First-principles data

At the HSE06 level, BeCa2P2 (Ibam) shows a calculated min. direct gap of 1.79 eV.

According to PBEsol+DMFT at 600 K with a fixed double counting, paramagnetic, CoFe3Lu2 (R-3m) (double counting: fixed, kelvin: 600) has a DMFT bandgap E_g in the PM phase of 0.0 eV, a DMFT mass renormalization of 2.7, a DMFT Sommerfeld coefficient C_el/T per formula unit of 74.3 mJ/(mol K²), a max. long-lived local moment m_z (DMFT, PM phase) of 1.3 μB and a largest DMFT instantaneous local moment m_inst along the spin quantisation axis of 2.17 μB.

At the PBE level, ordered SrIn0.5Al1.5 (P6_3/mmc) shows a magnetic moment of 0.00 μ_B/atom.

According to r2SCAN, Ga2LaGe2 (R-3m) (no spin) has an E_form of -0.50 eV/atom.

At the r2SCAN level, InKI4 (I-42m) shows an E_form of -1.02 eV/atom.

According to r2SCAN+rVV10, Ba3Pb4Te5Se2 (R-3m) has a volumetric mass density of 6.72 g/cm3, a ΔE vs. competing phases of 14 meV atom⁻¹ and a cohesive energy of the solid of 3.90 eV/atom.

At the r2SCAN+U+rVV10 level, W2Br3Cl3 (Amm2) shows a volumetric mass density of 5.36 g/cm3 and a ΔE vs. competing phases of 25 meV atom⁻¹.

At the PBE level, LuPO4 (I41/a) shows an atomic volume of 10.7 Å3/atom. In the lab, LuPO4 (I41/amd) shows a volume of 11.44 Å³/atom (298 K, diffraction).

According to r2SCAN, ZrMgS2 (P3m1) has a calculated band gap E_g of 0.00 eV.

At the r2SCAN level, NaSr5Si2Bi (Imm2) shows a magnetic moment of 0.00 μ_B/atom.

At the PBE level, PtNiF6 (P-31c) shows a volumetric mass density of 6.24 g/cm3, a ΔE vs. competing phases of 10 meV atom⁻¹ and a cohesive energy of the solid of 3.65 eV/atom. As measured, PtNiF6 (LiSbF6 type, R-3) has a density of 6.35 g/cm³ (powder).

At the HSE06+D3 level, Ga2ZnSiSb4 (P-42m) shows an E_form of -0.06 eV/atom.